Computed values

| formula | space group | experimental value | theory | result |
|---|---|---|---|---|
| hafnium tantalum iron boride Hf2TaFe5B2 | P4/mbm | - | DFT (r2SCAN) | N_5d(EF) of Hf in states/(eV·Hf atom) 0.097; N_5d(EF) of Ta in states/(eV·Ta atom) 0.046; N_3d(EF) of Fe in states/(eV·Fe atom) 0.21; N_2p(EF) of B in states/(eV·B atom) 0.045 |
| Rh-Pt-Ag compound RhPt6Ag | P4/mmm | - | DFT (r2SCAN) | Pt–Pt nearest-neighbor distance 2.76 Å; Rh–Pt nearest-neighbor distance 2.76 Å; Pt–Ag nearest-neighbor distance 2.79 Å |
| La2MoC2 | Pnma | - | DFT (r2SCAN) | Re εr at 633 nm wavelength 1.7; imaginary part of the dielectric constant at a wavelength of 633 nm 13 |
| Ni-Cu-Au compound NiCuAu6 | I4/mmm | - | DFT (r2SCAN) | number of 3d electrons per nickel atom in filled states 9.0; barycentre of the filled part of the Ni 3d band referenced to the Fermi energy -1.08 eV; number of 3d electrons per copper atom in filled states 9.8; barycentre of the filled part of the Cu 3d band referenced to the Fermi energy -2.52 eV; number of 5d electrons per gold atom in filled states 9.8; barycentre of the filled part of the Au 5d band referenced to the Fermi energy -4.46 eV |
| hafnium vanadium indium carbide HfVInC | P-6m2 | - | DFT (r2SCAN) | mean atoms-in-molecules (AIM) charge on Hf 1.56 e; mean atoms-in-molecules (AIM) charge on V 1.20 e; mean atoms-in-molecules (AIM) charge on In -0.70 e; mean atoms-in-molecules (AIM) charge on C -2.05 e |
| magnesium manganese oxide Mg2Mn3O8 | P63mc | - | r²SCAN+U | hole effective density of states (Nv) at 300 K 2.3e+20 per cm³; separation of the two highest valence bands in the VBM spin channel 0.00 eV; energy separation between the spin-up and spin-down valence-band maxima 0.35 eV |
| Ni-Pt-Zn compound NiPt5Zn6 | P2/m | - | DFT (r2SCAN) | density of states at the Fermi level with spin-orbit coupling 0.23 per eV per atom; cohesive energy including spin-orbit coupling 3.80 eV/atom |
| V-Pd compound VPd5 | Cmmm | - | DFT (r2SCAN) | mean local plus induced spin moment per V atom 1.44 Bohr magnetons |
| SrZn2N2 | C2/m | SrZn2N2 (P-3m1): band gap 1.6 eV (powder) | DFT (r2SCAN) | computed energy gap 0.9 eV |
| strontium iron tin oxide Sr3Fe2SnO9 | P-3m1 | - | r²SCAN+U | N_4d(EF) of Sr in states/(eV·Sr atom) 0.002; N_3d(EF) of Fe in states/(eV·Fe atom) 0.10; N_5s(EF) of Sn in states/(eV·Sn atom) 0.004; N_5p(EF) of Sn in states/(eV·Sn atom) 0.009; N_2p(EF) of O in states/(eV·O atom) 0.13 |
| iron rhenium bromide FeReBr7 | Pc | - | r²SCAN+U+rVV10 | average volume per atom 30 Å3/atom |
| I2NpS2 | C2/m | - | r²SCAN+rVV10 | VBM-referenced center of mass of the occupied I 5p partial DOS -1.75 eV |